{"formula": "K3Sb", "sg": "P63/mmc", "xc": "DFT (PBEsol)", "atomic volume [Å³ per atom]": 41.9, "measured": "volume 42.02 Å³/atom (diffraction)"}
{"formula": "orthorhombic CrAu5", "sg": "Cmmm, No. 65", "case": "-0.75% (001) biaxial strain", "xc": "DFT (r2SCAN)", "atomic volume [Å³ per atom]": 17.1}